{"compound": "Ga₃Mo₂Se₇", "space_group": "P6̄", "method": "r2SCAN+rVV10", "mean atomic volume [Å^3/atom]": 24}
{"compound": "Cs₂Pt₃Se₄", "space_group": "Fmmm", "method": "r2SCAN+rVV10", "mean atomic volume [Å^3/atom]": 28}
{"compound": "MgMn4Be10As10", "space_group": "C2/m", "method": "MS2", "mean atomic volume [Å^3/atom]": 15}
{"compound": "HfO", "space_group": "P-62m", "method": "r²SCAN", "mean atomic volume [Å^3/atom]": 12}
{"compound": "Ta₂BS₂", "space_group": "P3̄m1", "method": "optB86b-vdW", "mean atomic volume [Å^3/atom]": 16}
{"compound": "Mg₂Hf₃N₄", "space_group": "R3̄m", "method": "r²SCAN", "mean atomic volume [Å^3/atom]": 13}
{"compound": "Hf4C3F2", "space_group": "P-3m1", "method": "r²SCAN", "mean atomic volume [Å^3/atom]": 13}
{"compound": "B4As3P", "space_group": "P-43m", "method": "r²SCAN", "mean atomic volume [Å^3/atom]": 13}
{"compound": "CaNd3Te4", "space_group": "Pm-3m", "method": "r²SCAN", "mean atomic volume [Å^3/atom]": 32}
{"compound": "Sc₃SiN", "space_group": "Pm3̄m", "method": "r²SCAN", "mean atomic volume [Å^3/atom]": 16}
{"compound": "RbTcN2", "space_group": "Fd-3m", "method": "r²SCAN", "mean atomic volume [Å^3/atom]": 19}
{"compound": "Ag₃Ge₅P₆", "space_group": "I4̄3m", "method": "r²SCAN", "mean atomic volume [Å^3/atom]": 20, "experiment": "volume 19.64 Å³/atom (diffraction)"}
{"compound": "Mg3AlO2", "space_group": "P63/mmc", "method": "r²SCAN", "mean atomic volume [Å^3/atom]": 12}
{"compound": "CsTl₄Al₅HfGe₄O₂₀", "space_group": "P4̄", "method": "HSE", "mean atomic volume [Å^3/atom]": 19}
{"compound": "alpha-SnO", "space_group": "P4/nmm", "method": "r2SCAN+U", "mean atomic volume [Å^3/atom]": 18, "experiment": "volume 18.13 Å³/atom (296 K, diffraction)"}
{"compound": "Sc₂Mg₃N", "space_group": "P3̄m1", "method": "r²SCAN", "mean atomic volume [Å^3/atom]": 19}
{"compound": "Sc₄Ir₇Ge₆", "space_group": "Im3̄m", "method": "r²SCAN", "mean atomic volume [Å^3/atom]": 16}
{"compound": "PaTcGe", "space_group": "Pnma", "method": "r²SCAN", "mean atomic volume [Å^3/atom]": 19}
{"compound": "K₇Na₂LiTe", "space_group": "P6̄m2", "method": "r²SCAN", "mean atomic volume [Å^3/atom]": 59}
{"compound": "HgSi2O5", "space_group": "Pbcn", "method": "r2SCAN0", "mean atomic volume [Å^3/atom]": 15}
{"compound": "Ba₃Nb₃W₂O₁₅", "space_group": "P4/m", "method": "optB86b-vdW", "mean atomic volume [Å^3/atom]": 14}
{"compound": "BaSn₂TeSe₂", "space_group": "P3̄m1", "method": "r2SCAN+rVV10", "mean atomic volume [Å^3/atom]": 32}
{"compound": "Sr(ClO₃)₂", "space_group": "P2₁", "method": "r²SCAN", "mean atomic volume [Å^3/atom]": 16}
{"compound": "Mg₂As₂Te₂Se₃", "space_group": "P3̄m1", "method": "r2SCAN+rVV10", "mean atomic volume [Å^3/atom]": 24}